Simulation summary

Within rVV10, a freestanding sheet of Mg$_{2}$VI$_{6}$ (space group C2/m) (2-layer) (remark: doubtful) is found to have a hole effective mass (harmonic mean over directions) of 3.456 mₑ.
Within HISS, the neutral Cu interstitial (Cu$_\text{i}$) in MnSn$_{4}$Te$_{5}$ (space group I4) (30 atoms/cell) (remark: not the ground state; doubtful: the moment doesn't fit the electron count, so bands are partly filled on this k-mesh) is found to have a calculated E$_{gap}$ (HOMO-LUMO) of 0.000 eV, a net spin magnetic moment per cell of 15.5 Bohr magnetons and a largest local spin magnetic moment μ$_{spin}$ of 4.684 Bohr magnetons.
cristobalite-like germanium(IV) selenide (space group I$\bar{4}$2d) was studied in DFT (PBEsol), where its length of lattice vector a equals 5.791 Å and its lattice constant c equals 9.603 Å. Measurements on it find a = 5.731, c = 9.691 Å (powder X-ray diffraction).
Within DFT (PBEsol), a (11$\bar{2}$0)-oriented surface of Nb$_{2}$CSi (space group P6$_{3}$/mmc) (film thickness 6.4 Å) is found to have a calculated VBM–CBM gap of 0.00 eV.
Within PET-MAD-S 1.6 (machine-learned potential), a (100)-oriented surface of In$_{3}$BiSe (space group P2$_{1}$/m) (film thickness 13.0 Å) is found to have an E$_{surf}$ of 0.49 J/m2.
Within DFT (PBEsol), a neutral B interstitial in Pd5HgAs (space group P4/mmm) (28-atom cell) is found to have a N(E) within ~0.4 eV of E$_{F}$ of 0.280 states/eV per atom.
Sc$_{3}$Zn$_{4}$SnSi (space group P$\bar{6}$) was studied in rMS-RPBEl, where its formation energy equals -0.51 eV/atom.
Within DFT (r2SCAN), a neutral Co antisite on the Ge site (Co$_\text{Ge}$) in Co$_{6}$BGe$_{2}$ (space group P$\bar{6}$2m) (27-site supercell, all Δμ = 0 relative to the elemental phases) is found to have a formation enthalpy of 0.12 eV.